Ba4Se3S5 (space group P1) was studied in r2SCAN+D3(BJ)-ATM, where its theoretical energy band gap equals 1.52 eV. Within LDA, Cd2HfSnO6 (space group C2/m) is found to have an atomic volume of 12.0 Å^3/atom. W6Cr7 (space group R-3m) (-0.75% (0001) biaxial strain) was studied in SCAN (remark: doubtful: the average over energy may be far from the value at the Fermi level itself, and can even change the other way), where its N(E) within ~0.4 eV of EF equals 0.961 states/eV per atom. Rb3Mg2NiF9 (space group P63/mmc) was studied in PBE+U, where its formation energy per atom equals -3.23 eV/atom. Within PBE, SrCaTa2O6 (space group I-42m) is found to have a N(E) within ~0.2 eV of EF of 0.271 states/eV per atom. Within LDA, CrB (space group Cmcm) (+2% [010] uniaxial strain) is found to have an atomic volume of 8.0 Å^3/atom. In experiments on unstrained CrB (Cmcm), the volume is 8.55 Å³/atom (diffraction). NiSi (space group Pmmn) (-1.5% uniaxial strain along [100]) was studied in LDA, where its N(E) within ~0.2 eV of EF equals 0.260 states/eV per atom, its Fermi velocity averaged over the Fermi surface equals 5.929 10⁵ m/s, its strain energy equals 0.878 meV atom⁻¹ and its uniaxial stress σ (positive in tension) equals -1.435 GPa. Within PET-OMat-S (machine-learned potential), GePb2 (space group I-4m2) (remark: without LO-TO splitting) is found to have a highest phonon wavenumber at q = 0 (without LO–TO splitting) of 164 1/cm.